With r2SCAN meta-GGA, we obtain for ordered Sc0.25In0.5Ga0.25N (space group Cm) a calculated direct gap Eg,dir of 2.017 eV.
With r2SCAN meta-GGA, we obtain for ordered Mg0.4Cd0.6Se0.4Te0.6(010) (space group Cm) (thickness t = 4.5 Å) a calculated direct gap Eg,dir of 2.802 eV.
Calculations on WLa2N4(001) (space group Fddd) (thickness t = 9.8 Å) with DFT (PBEsol) yield a calculated direct gap Eg,dir of 1.290 eV.
Calculations on SnGe2(001) (space group Imma) (H-terminated 6.0 Å slab) with HSE06 hybrid DFT yield a calculated direct gap Eg,dir of 1.365 eV.
Calculations on ordered Mg0.75Zn0.25O(100) (space group P4/nmm) (thickness t = 6.0 Å) with HSE06 hybrid DFT yield a calculated direct gap Eg,dir of 2.760 eV.
With HSE12s, we obtain for Ti2PbO5(100) (space group Pmmn) (thickness t = 7.4 Å) a calculated direct gap Eg,dir of 4.533 eV.
With r²SCAN+rVV10, we obtain for the (010) surface of ScPb2BiO6 (space group P21/c) (8.8 Å film) a calculated direct gap Eg,dir of 1.144 eV.
With r2SCAN meta-GGA, we obtain for LaLuO3 (space group P3m1) a calculated direct gap Eg,dir of 4.837 eV. Experiment gives LaLuO3 (perovskite, Pnma) an optical gap of 5.6 eV.
With DFT-LDA, we obtain for Zn6S5Se(100) (space group C2) (thickness t = 11.5 Å) a calculated direct gap Eg,dir of 1.971 eV.
Calculations on PdPt3S8 (space group R-3m) with r2SCAN meta-GGA yield a calculated direct gap Eg,dir of 0.814 eV.
With HSE06+D3, we obtain for a two-dimensional structure of GaSeF (space group Pnnm) (1 monolayer) a calculated direct gap Eg,dir of 4.201 eV.
With HSE12s, we obtain for TaCs3O4(100) (space group I-42m) (thickness t = 15.3 Å) a calculated direct gap Eg,dir of 4.062 eV.
With HSE06 hybrid DFT, we obtain for the (100) surface of CdAs2 (space group Pna21) (10.3 Å film) a calculated direct gap Eg,dir of 1.913 eV.
Calculations on K2RbP(110) (space group Fm-3m) (thickness t = 11.2 Å) with HISS yield a calculated direct gap Eg,dir of 0.887 eV.
Calculations on a two-dimensional structure of ordered In0.75Ga0.25Te0.5Se0.5 (space group Pm) (2 monolayers) with HSE06+D3 yield a calculated direct gap Eg,dir of 1.553 eV.
Calculations on the (010) facet of CuInS2 (copper indium sulfide) (space group Pna2_1) (thickness t = 7.7 Å) with DFT-LDA yield a calculated direct gap Eg,dir of 1.025 eV. As measured, bulk CuInS2 (chalcopyrite, I-42d) has a band gap of 1.5 eV.
Calculations on the (100) surface of SrCa4S5 (space group C2/m) (5.8 Å film) with DFT (PBEsol) yield a calculated direct gap Eg,dir of 0.873 eV.
With r2SCAN meta-GGA, we obtain for the (11-20) facet of CuAlSe2 (copper aluminium diselenide) (space group R3m) (thickness t = 11.9 Å) a calculated direct gap Eg,dir of 1.051 eV. In the lab, bulk CuAlSe2 (I-42d) shows a band gap of 2.67 eV (295 K).
With HSE06 hybrid DFT, we obtain for the (11-20) surface of Si3C (space group P-6m2) (6.8 Å film) a calculated direct gap Eg,dir of 0.951 eV.
With HSE06 hybrid DFT, we obtain for the (100) surface of InAl2P2Sb (space group I-4m2) (4.1 Å film) a calculated direct gap Eg,dir of 2.151 eV.
With HSE12s, we obtain for Zn2BeSe2Te(11-20) (space group P3m1) (thickness t = 8.0 Å) a calculated direct gap Eg,dir of 3.077 eV.
With HSE06 hybrid DFT, we obtain for BiIrTe(001) (space group P2_13) (thickness t = 16.3 Å) a calculated direct gap Eg,dir of 0.792 eV.
Calculations on ordered SnS0.2Se0.8(100) (space group C2/m) (thickness t = 12.1 Å) with HSE12 (remark: doubtful: the cells may differ in a second way, such as a distortion that only some of them made, so their differences needn't come from the stated change) yield a calculated direct gap Eg,dir of 1.351 eV.
With mBEEF, we obtain for ZrCu2Na2S4(001) (space group C2/m) (thickness t = 6.5 Å) a calculated direct gap Eg,dir of 0.432 eV.
With DFT-LDA, we obtain for a sheet of Zr3S5Te (space group P31m) (3 layers) a calculated direct gap Eg,dir of 1.035 eV.
With DFT-LDA, we obtain for YInSe3 (space group P21/m) a calculated direct gap Eg,dir of 1.119 eV.
With HSE06 hybrid DFT, we obtain for MoTaO4(110) (space group I4_1md) (thickness t = 9.7 Å) a calculated direct gap Eg,dir of 0.413 eV.
Calculations on Al5ScN6 (space group P31m) with HSE06 hybrid DFT yield a calculated direct gap Eg,dir of 5.246 eV and a directional harmonic mean hole mass ⟨1/mh*⟩⁻¹ of 1.072 m0.
Calculations on the (100) surface of GaAl4N5 (space group I-4) (13.9 Å film) with HSE06 hybrid DFT yield a calculated direct gap Eg,dir of 2.083 eV.
Calculations on At (space group Cmce) with r²SCAN+D3(BJ) yield a calculated direct gap Eg,dir of 1.084 eV.
With HSE06+D3, we obtain for BiAlSe (space group P2_1/m) a calculated direct gap Eg,dir of 1.269 eV.
Calculations on a two-dimensional structure of HfW2O8 (hafnium tungstate) (space group P-3m1) (3 monolayers) with HISS yield a calculated direct gap Eg,dir of 6.162 eV.